DFT results

Crystal & Symmetry & Case & Theory & Modulus of elasticity in shear [GPa] & Young modulus [GPa] & measured \\
\hline
tetragonal Ru$_{2}$AmP$_{2}$ & I4/mmm, No. 139 & - & r²SCAN & 65 & 158 & - \\
tetragonal Al$_{2}$ZnCr & I4/mmm, No. 139 & non-spin-polarized & r²SCAN & 104 & 251 & - \\
cerussite (PbCO3) & Pnma & - & r²SCAN+rVV10 & 24 & 65 & - \\
Li2TlAlO4 & I-42m & - & r²SCAN & 41 & 107 & - \\
rhombohedral Cr$_{2}$V$_{3}$B$_{12}$ & R$\bar{3}$m, No. 166 & - & r²SCAN & 232 & 530 & - \\
Zr3AlC2 MAX phase & P63/mmc & - & r²SCAN & 113 & 272 & - \\
rhombohedral NiAgCl$_{3}$ & R$\bar{3}$, No. 148 & - & r²SCAN & 10 & 27 & - \\
tetragonal Ca$_{2}$SrSbN & P4/mmm, No. 123 & - & r²SCAN & 48.6 & 114 & - \\
epsilon-TiO & - & - & r²SCAN & 145 & 360 & - \\
Ba2ZnAs2 & Ibam & - & r²SCAN+rVV10 & 22 & 57 & - \\
hexagonal Be$_{4}$VTa & P$\bar{6}$m2, No. 187 & - & r²SCAN & 135 & 318 & - \\
trigonal Al$_{2}$LaGe$_{2}$ & P$\bar{3}$m1, No. 164 & - & r²SCAN & 39 & 100 & - \\
AlTi$_{2}$C MAX phase & - & - & r²SCAN & 123 & 289 & shear modulus = 119 GPa (MAX phase, hexagonal), Young's modulus = 277 GPa (polycrystal, ultrasonic speeds of sound) \\
YIn2 & Imma & - & r²SCAN & 30 & 78 & - \\
cubic CuTi$_{3}$C & Pm$\bar{3}$m, No. 221 & - & r²SCAN & 121 & 292 & - \\
orthorhombic CoCr$_{2}$B$_{2}$ & Immm, No. 71 & - & r²SCAN & 186 & 443 & - \\
orthorhombic NiCrSi & Cmcm, No. 63 & - & r²SCAN & 115 & 282 & - \\
ScAuAl & P-62c & - & r²SCAN & 54.6 & 142 & - \\
hexagonal TaHfLuB$_{6}$ & P6/mmm, No. 191 & - & r²SCAN & 245 & 555 & - \\
tetragonal ZnAg$_{2}$GeTe$_{4}$ & I$\bar{4}$, No. 82 & - & r²SCAN+rVV10 & 16 & 44 & - \\
tetragonal V$_{6}$Ta$_{2}$Hf & I4$_{1}$/amd, No. 141 & - & GGA-PBE & 20 & 57 & - \\
tetragonal Ru$_{4}$Na$_{3}$P$_{4}$ & I4/mmm, No. 139 & - & r²SCAN & 56 & 141 & - \\
rhombohedral GaNb$_{3}$Ti$_{4}$ & R$\bar{3}$m, No. 166 & - & GGA-PBE & 35 & 97 & - \\
Ti2Cu2In & P4/mbm & no spin & r²SCAN & 69 & 177 & - \\
cotunnite-type SnCl$_{2}$ & Pnma, No. 62 & - & r²SCAN+rVV10 & 10 & 25 & - \\
LaPtBeH & P4/nmm & - & r²SCAN & 8 & 24 & - \\
tolbachite (CuCl$_{2}$) & C2/m, No. 12 & - & r²SCAN+rVV10 & 12 & 32 & - \\
tetragonal ZnPd$_{5}$Se & P4/mmm, No. 123 & - & r²SCAN & 52 & 140 & - \\
monoclinic Bi$_{3}$Rh$_{4}$Sb & Pm, No. 6 & - & r²SCAN & 48 & 127 & - \\
tetragonal Au$_{2}$MgGd$_{2}$ & P4/mbm, No. 127 & - & r²SCAN & 26 & 69 & - \\
cubic Ru$_{4}$Cu$_{3}$CeO$_{12}$ & Im$\bar{3}$, No. 204 & - & r²SCAN+U & 83 & 222 & - \\
Gd3Sn & Pm-3m & - & r²SCAN & 32 & 80 & - \\